Computed values

rigid-ion Morse (force field) run on h-magnesia, -0.8% biaxial strain parallel to (11-20) (remark: without LO-TO splitting) finished: maximum zone-center phonon frequency (no LO-TO splitting) = 626 cm^-1 [experiment: unstrained MgO (rocksalt, Fm-3m): highest zone-centre phonon = 401 cm⁻¹ (powder, IR absorption)]
PET-OMat-S (machine-learned potential) run on Ag3Zn3Ga2 intermetallic in Pmm2 (remark: without LO-TO splitting) finished: maximum zone-center phonon frequency (no LO-TO splitting) = 170 cm^-1
GFN1-xTB (tight binding) run on InGaN2 (indium gallium nitride) in Pmc21, uniaxially strained by +0.75% along [010] (remark: without LO-TO splitting) finished: maximum zone-center phonon frequency (no LO-TO splitting) = 457 cm^-1
MACE-MPA-0 (machine-learned potential) run on In2Al3PAs4 in Cm (remark: without LO-TO splitting) finished: maximum zone-center phonon frequency (no LO-TO splitting) = 404 cm^-1
optB88-vdW run on SnCuO2 (tin copper oxide) in P4mm (remark: without LO-TO splitting) finished: maximum zone-center phonon frequency (no LO-TO splitting) = 514 cm^-1
PBE+D3(BJ) run on HfO2 in P-3m1 (remark: without LO-TO splitting) finished: maximum zone-center phonon frequency (no LO-TO splitting) = 549 cm^-1 [experiment: HfO2 (P21/c): highest zone-centre phonon = 773 cm⁻¹ (Raman scattering)]
PBE run on Ga2AlPAs2 in P3m1, -1.2% uniaxial strain along [0001] (remark: without LO-TO splitting) finished: maximum zone-center phonon frequency (no LO-TO splitting) = 423 cm^-1
MACE-MPA-0 (machine-learned potential) run on MnFeNi2 in C2/m (remark: not the ground state; without LO-TO splitting) finished: maximum zone-center phonon frequency (no LO-TO splitting) = 251 cm^-1
PET-MAD-S 1.6 (machine-learned potential) run on Sc4InN5 (scandium indium nitride) in C2/m (remark: without LO-TO splitting) finished: maximum zone-center phonon frequency (no LO-TO splitting) = 599 cm^-1
bond-order (force field) run on Cd2SeTe in P3m1, +0.75% biaxial strain parallel to (0001) (remark: without LO-TO splitting) finished: maximum zone-center phonon frequency (no LO-TO splitting) = 213 cm^-1
r²SCAN+D3(BJ) run on rock-salt LiCl in Fm-3m, +2% biaxial strain in the (001) plane, other dimensions held (remark: doubtful; without LO-TO splitting) finished: maximum zone-center phonon frequency (no LO-TO splitting) = 247 cm^-1 [experiment: LiCl (Fm-3m): highest zone-centre phonon = 201 cm⁻¹ (film, far-infrared transmission)]
PET-OMat-S+D3(BJ) (machine-learned potential) run on SnHfO4 (tin hafnium oxide) in Cmmm, fixed SnGeO4 cell (remark: without LO-TO splitting) finished: maximum zone-center phonon frequency (no LO-TO splitting) = 925 cm^-1
r2SCAN run on Al3AsP2 in P3m1 (remark: without LO-TO splitting) finished: maximum zone-center phonon frequency (no LO-TO splitting) = 444 cm^-1
PBEsol run on PbAlS2F in P4/mmm, [001], [100] shear strain component = +4.5% (remark: without LO-TO splitting) finished: maximum zone-center phonon frequency (no LO-TO splitting) = 464 cm^-1
PBEsol run on cubic perovskite strontium titanium oxide, +2% biaxial strain parallel to (001) (remark: without LO-TO splitting) finished: maximum zone-center phonon frequency (no LO-TO splitting) = 535 cm^-1 [experiment: unstrained SrTiO3 (cubic perovskite, Pm-3m): highest zone-centre phonon = 546 cm⁻¹ (earlier experimental reports)]
MACE-MPA-0 (machine-learned potential) run on YSc4GaN6 (yttrium scandium gallium nitride) in P4mm (remark: without LO-TO splitting) finished: maximum zone-center phonon frequency (no LO-TO splitting) = 596 cm^-1
PBEsol run on GaAlP2 (gallium aluminum phosphide) in P-4m2 (remark: without LO-TO splitting) finished: maximum zone-center phonon frequency (no LO-TO splitting) = 434 cm^-1
PBEsol run on Pt4Mn3Al intermetallic in Im-3m (remark: not the ground state; without LO-TO splitting) finished: maximum zone-center phonon frequency (no LO-TO splitting) = 255 cm^-1
PBE+D3(BJ) run on zinc-blende aluminium phosphide, -1.6% biaxial strain parallel to (001) (remark: without LO-TO splitting) finished: maximum zone-center phonon frequency (no LO-TO splitting) = 459 cm^-1 [experiment: unstrained AlP (zincblende, F-43m): zone-centre TO phonon = 439.4 cm⁻¹ (single crystal)]
optB88-vdW run on SiSn in P63mc (remark: without LO-TO splitting) finished: maximum zone-center phonon frequency (no LO-TO splitting) = 335 cm^-1
r2SCAN run on SnSi2 (tin silicide) in I-4m2 (remark: without LO-TO splitting) finished: maximum zone-center phonon frequency (no LO-TO splitting) = 444 cm^-1
SevenNet-l3i5 (machine-learned potential) run on Bi3Sb5 (bismuth antimonide) in R3m (remark: without LO-TO splitting) finished: maximum zone-center phonon frequency (no LO-TO splitting) = 142 cm^-1
r2SCAN run on GaS, sheet (remark: without LO-TO splitting) finished: maximum zone-center phonon frequency (no LO-TO splitting) = 374 cm^-1
PET-OMat-S (machine-learned potential) run on GeSnSTe in P4/mmm (remark: without LO-TO splitting) finished: maximum zone-center phonon frequency (no LO-TO splitting) = 110 cm^-1
rigid-ion Morse (force field) run on MgZn3O4 (magnesium zinc oxide) in I-42m, +1.5% biaxial strain parallel to (100) (remark: without LO-TO splitting) finished: maximum zone-center phonon frequency (no LO-TO splitting) = 624 cm^-1
PET-MAD-S 1.6 (machine-learned potential) run on TaSi2C3 in P3m1 (remark: without LO-TO splitting) finished: maximum zone-center phonon frequency (no LO-TO splitting) = 841 cm^-1
PBE+D3(BJ) run on hcp magnesium metal in P63/mmc, +3% biaxial strain parallel to (10-10) (remark: without LO-TO splitting) finished: maximum zone-center phonon frequency (no LO-TO splitting) = 252 cm^-1 [experiment: unstrained Mg (hcp, P63/mmc): highest zone-centre phonon = 7.23 THz (290 K, Γ3+ mode, from force-constant fit to measured phonon data)]
PBEsol run on SnSi4C5 in P3m1 (remark: without LO-TO splitting) finished: maximum zone-center phonon frequency (no LO-TO splitting) = 915 cm^-1
PBE run on GeSiN2O in Cm, -1.5% biaxial strain parallel to (001) (remark: without LO-TO splitting) finished: maximum zone-center phonon frequency (no LO-TO splitting) = 963 cm^-1
PBE run on BAlPSb in Pmm2 (remark: without LO-TO splitting) finished: maximum zone-center phonon frequency (no LO-TO splitting) = 571 cm^-1
EAM (force field) run on AlW2 intermetallic in Fmmm (remark: doubtful: it relaxed to a cell whose proportions differ from the given one's by over 8%; without LO-TO splitting) finished: maximum zone-center phonon frequency (no LO-TO splitting) = 263 cm^-1
PBE run on GaYN2 (gallium yttrium nitride) in P3m1 (remark: without LO-TO splitting) finished: maximum zone-center phonon frequency (no LO-TO splitting) = 611 cm^-1